Simulation summary

| formula | space group | system | measured | functional | remark | result |
|---|---|---|---|---|---|---|
| PtPdSi | P-62m | - | - | DFT-PBE | - | volume 15 Å³ per atom |
| tetragonal rutile tin(IV) oxide | - | +3% uniaxial strain along [001], other dimensions held | unstrained SnO2 (rutile (cassiterite), P42/mnm): highest zone-centre phonon 773 cm⁻¹ (Raman) | MACE-MPA-0 (machine-learned potential) | without LO-TO splitting | top optical phonon 678 cm⁻¹ |
| ordered Si$_{0.5}$Ge$_{0.25}$Sn$_{0.25}$ | P3m1 | +0.8% biaxial strain in the (11-20) plane | - | GFN1-xTB (tight binding) | - | energy relative to the unstrained cell 1.020 meV/atom; mean in-plane stress, positive in tension 0.813 GPa |
| ordered In$_{0.5}$GaAl$_{0.5}$S$_3$ | R3 | - | - | MACE-MPA-0 (machine-learned potential) | - | lowest optical phonon at the zone centre (negative if imaginary) 59.51 cm⁻¹ |
| Al2PAs | R3m | - | - | DFT-PBEsol | - | energy of formation -0.5 eV per atom |
| thorium digermanide (ThGe$_2$) | I4$_1$/amd | -2.25% biaxial strain in the (001) plane | - | SevenNet-0 (machine-learned potential) | - | energy relative to the unstrained cell 8.488 meV/atom; mean in-plane stress, positive in tension -2.731 GPa |
| ordered HfSn$_{0.5}$Ge$_{0.5}$O$_4$ | Immm | - | - | DFT (r2SCAN) | - | mean electron mass 0.36 electron masses |
| FeMnNa$_2$F$_6$ | C2/m | - | - | HSE03 | not the ground state | net moment 0.9 μB per atom |
| ZrSnSe4 | P2/m | - | - | optB88-vdW | - | lowest optical phonon at the zone centre (negative if imaginary) 17.18 cm⁻¹ |
| chromium orthoniobate (CrNbO$_4$) | Cmmm | - | - | DFT-PBE | - | density of states within about 0.2 eV of the Fermi level 0.177 states/eV per atom; spin polarisation near the Fermi level 88.20 %; largest spin moment on one atom 2.283 μB |
| B3 aluminum monophosphide | - | - | smallest direct gap 3.62 eV (zincblende, 300 K, excitonic gap, photoluminescence) | HSE06@PBE | - | calculated smallest direct gap 4.290 eV |
| CrCu$_2$F$_5$ | C2/c | - | - | DFT (r2SCAN) | - | net moment 0.4 μB per atom |
| rutile-type iridium(IV) oxide | - | -1.5% biaxial strain in the (001) plane | unstrained IrO2 (P42/mnm): volume 10.68 Å³/atom (diffraction) | vdW-DF-C09 | - | volume 10 Å³ per atom |
| CrV$_2$TlF$_{11}$ | C2/m | - | - | PBE+U | - | energy of formation -2.9 eV per atom |
| rock salt germanium(II) selenide | Fm-3m | - | GeSe (Pnma): volume 22.57 Å³/atom (diffraction) | DFT-PBE | - | volume 23 Å³ per atom |
| copper diarsenate (Cu$_2$As$_2$O$_7$) | C2/m | - | - | PBE+U | - | calculated band gap 1.5 eV |
| Cs$_3$BrI$_2$ | C2/m | - | - | DFT-PBEsol | - | hole mass (harmonic mean over directions) 1.070 m_e; shear modulus (Hill average) 7.93 GPa; Young's modulus (Hill average) 19.90 GPa |
| cadmium(II) carbonate (CdCO$_3$) | Pnma | - | - | HSE06@PBE | - | calculated band gap 4.2 eV |
| ordered PbS$_{0.9}$Se$_{0.1}$ | C2/m | +3% uniaxial strain along [001] | - | DFT (r2SCAN) | - | longest distance from S to its first shell of neighbours 3.028 Å; mean transverse strain -0.918 % |
| TaScP$_2$Cl$_2$ | R-3m | - | - | DFT-PBE | - | density of states within about 0.2 eV of the Fermi level 0.539 states/eV per atom |
| ordered Ge$_{0.3}$Si$_{0.7}$ | Imm2 | +3% biaxial strain in the (001) plane | - | DFT (r2SCAN) | doubtful: the gap is so narrow that the bands may be inverted | hole mass (harmonic mean over directions) 0.163 m_e |
| ReNbS$_2$Se$_2$ | Cm | - | - | PBE+D3(BJ) | - | volume 19 Å³ per atom |
| ordered Sn$_{0.5}$Ge$_{0.5}$Se$_{0.5}$Te$_{0.5}$ | R3m | +1.12% shear strain between [0001] and [1-100] | - | DFT-PBEsol | - | mean electron mass 0.28 electron masses |
| Cd$_3$SeTe$_2$ | C2/m | - | - | DFT (LDA) | - | volume 25 Å³ per atom |
| rock salt cadmium(II) telluride | - | - | CdTe (F-43m): formation enthalpy -100 kJ/mol (metal solution calorimetry) | DFT (LDA) | - | energy of formation -0.3 eV per atom |
| AlGaNAs | P3m1 | - | - | PET-OMAD-S (machine-learned potential) | - | volume 16 Å³ per atom |
| cubic cobalt diselenide | Pa-3 | - | - | DFT-PBE | - | density of states within about 0.4 eV of the Fermi level 0.721 states/eV per atom |
| GaAlAsBi | I2$_1$2$_1$2$_1$ | +2% biaxial strain in the (001) plane | - | DFT-PBEsol | - | energy relative to the unstrained cell 5.040 meV/atom; mean in-plane stress, positive in tension 1.505 GPa |
| inverse perovskite InLa$_3$N | - | - | - | DFT-PBEsol | - | density of states within about 0.2 eV of the Fermi level 0.518 states/eV per atom; shear modulus (Hill average) 46.94 GPa; Young's modulus (Hill average) 116.4 GPa; elastic constant C11 146.7 GPa; elastic constant C12 38.64 GPa; elastic constant C44 42.71 GPa |
| A15 OsMo$_3$ | Pm-3n | - | - | DFT (LDA) | - | density of states within about 0.2 eV of the Fermi level 1.058 states/eV per atom |
| SrIn2Ag | P4/mmm | - | - | DFT-PBEsol | - | lowest optical phonon at the zone centre (negative if imaginary) 72.04 cm⁻¹ |
| MnFePd | I4mm | on the lattice of MnFeNi | - | DFT-PBEsol | - | net moment 0.0 μB per atom |